TiTaZnC (space group R3m) was studied in LDA (remark: doubtful: it includes the strain energy of another functional's geometry), where its E_form equals -0.49 eV per atom.
Within r2SCAN+SOC, BaSrZn2SiGe (space group P3m1) is found to have an E_form of -0.55 eV per atom.
In2Ga3SbAs4 (space group R3m) was studied in HSE, where its E_form equals -0.32 eV per atom.
Within r²SCAN, SrCa2Zn2 (space group Cmmm) is found to have an E_form of -0.19 eV per atom.
Within vdW-DF2, Zr3FeRh2 (space group P4/mmm) (remark: doubtful: it includes the strain energy of another functional's geometry) is found to have an E_form of -0.52 eV per atom.
BaMgAsH (space group P4/nmm) was studied in GGA-PBEsol, where its E_form equals -0.84 eV per atom.
MoWO3 (space group R3c) was studied in vdW-DF2 (remark: doubtful: it includes the strain energy of another functional's geometry), where its E_form equals -1.94 eV per atom.
Within LDA, In2Ga3P3TeSe2 (space group Pmm2) is found to have an E_form of -0.38 eV per atom.
GaSc4N5 (space group I-4) was studied in GGA-PBEsol, where its E_form equals -1.43 eV per atom.
Within PET-MAD-S 1.6 (machine-learned potential), Nb2AsP (space group Cm) is found to have an E_form of -0.95 eV per atom.
Within r²SCAN, Pb3HgTe4 (space group P4/mmm) is found to have an E_form of -0.36 eV per atom.
Within HSE, TaZnNi (space group P63/mmc) is found to have an E_form of -0.14 eV per atom.
Within HSE, KMg4Sb3 (space group R-3m) is found to have an E_form of -0.57 eV per atom.
Within optB86b-vdW, MgPb2SnTe2S2 (space group P2/m) (remark: doubtful: it includes the strain energy of another functional's geometry) is found to have an E_form of -0.58 eV per atom.
Within PET-OMAD-S (machine-learned potential), Zr2Pd4HgAu (space group Cmmm) is found to have an E_form of -0.68 eV per atom.
Within PET-OMat-S (machine-learned potential), HfPt (space group Pmma) is found to have an E_form of -1.01 eV per atom. Experimentally, HfPt (Cmcm) has a formation enthalpy of -226 kJ/mol (experimental value quoted from Gachon et al.).
Within r2SCAN-L, Ba2SrCaSb2 (space group P-4m2) is found to have an E_form of -0.93 eV per atom.
KRbAu2 (space group P4/mmm) was studied in PET-OMAD-S (machine-learned potential), where its E_form equals -0.10 eV per atom.
CdRh2Al (space group Fm-3m) was studied in r²SCAN, where its E_form equals -0.59 eV per atom.
Within vdW-DF-cx, In5Sb3Te3 (space group Pmm2) (remark: doubtful: it includes the strain energy of another functional's geometry) is found to have an E_form of -0.11 eV per atom.
Within GGA-PBEsol, In2PAs (space group C2/m) is found to have an E_form of -0.08 eV per atom.
Within LDA, LaWN3 (space group Cmcm) is found to have an E_form of -1.23 eV per atom.
In2GaPBi2 (space group P3m1) was studied in r²SCAN, where its E_form equals -0.09 eV per atom.
Within vdW-DF-cx, BeHgZn3S3Te2 (space group Cm) (remark: doubtful: it includes the strain energy of another functional's geometry) is found to have an E_form of -0.53 eV per atom.